Simulation summary

Calculations on SO2 [Aea2] with HSE06+D3 yield a theoretical energy band gap of 4.54 eV.
With HSE, we obtain for GaHfCo2 [P4/mmm] (+1.5% (001) biaxial strain) a theoretical energy band gap of 0.00 eV.
With LDA, we obtain for ClF5 [Cmc21] a theoretical energy band gap of 3.51 eV.
With r2SCAN+D3(BJ)+SOC, we obtain for Ga2In2As3Sb [P3m1] (under uniaxial strain of +0.8% in the [1-100] direction) a theoretical energy band gap of 0.00 eV.
With r2SCAN0, we obtain for IrTeCl [P3m1] a theoretical energy band gap of 3.06 eV.
Calculations on La4S2TeSeH4 [C2/m] (+0.8% (001) biaxial strain) with TPSSh yield a theoretical energy band gap of 2.61 eV.
Calculations on Sc2TiC2 [C2/c] (on the lattice of Sc2VC2) with optB88-vdW yield a theoretical energy band gap of 0.00 eV.
With DD-RSH-CAM+SOC, we obtain for CdGe2Cl6 [C2/m] a theoretical energy band gap of 5.00 eV.
With GGA-PBEsol, we obtain for YCsSSe [R3m] a theoretical energy band gap of 1.82 eV.
Calculations on CsKZrF6 [P312] (-4.5% biaxial strain in the (10-10) plane) with HSE yield a theoretical energy band gap of 8.91 eV.
With r2SCANh, we obtain for double perovskite TlAgCs2Cl6 a theoretical energy band gap of 0.83 eV. As measured, it has a band gap of 2.0 eV.
Calculations on ScLa2 [Cmcm] with HSE yield a theoretical energy band gap of 0.00 eV.
With GFN1-xTB (tight binding), we obtain for GeSi9 [I-4] a theoretical energy band gap of 0.50 eV.
With r²SCAN, we obtain for Sr5Se4Te [I4/m] a theoretical energy band gap of 2.53 eV.
Calculations on NbAlO4 [Pnc2] with HSE yield a theoretical energy band gap of 4.65 eV.
With DD-RSH-CAM, we obtain for HgCd3S3Se [R3m] a theoretical energy band gap of 1.80 eV.
Calculations on InTlSeBr6 [I-4] with SCAN yield a theoretical energy band gap of 1.81 eV.
Calculations on HfCdCu2Se2Te2 [Fmm2] with GLLB-SC yield a theoretical energy band gap of 1.56 eV.
Calculations on Zn2Si2P2SbAs [C2] with r²SCAN yield a theoretical energy band gap of 1.17 eV.
Calculations on 1T-PtS2 [P-3m1] with HSE06+D3(BJ) (remark: doubtful: it relaxed to a cell whose proportions differ from the given one's by over 8%) yield a theoretical energy band gap of 0.58 eV. Experiment gives it a band gap of 0.95 eV (layer-type structure).
With r2SCAN0, we obtain for SrCaIn4O8 [F-43m] a theoretical energy band gap of 4.45 eV.
With GGA-PBEsol, we obtain for LiPd3Pt2 [P4/mmm] a theoretical energy band gap of 0.00 eV.
Calculations on AlGaBP3 [Imm2] (same cell size and shape as GaAlBAs3) with HSE yield a theoretical energy band gap of 1.84 eV.
With r²SCAN, we obtain for ZnCuNiLa [R3m] a theoretical energy band gap of 0.00 eV.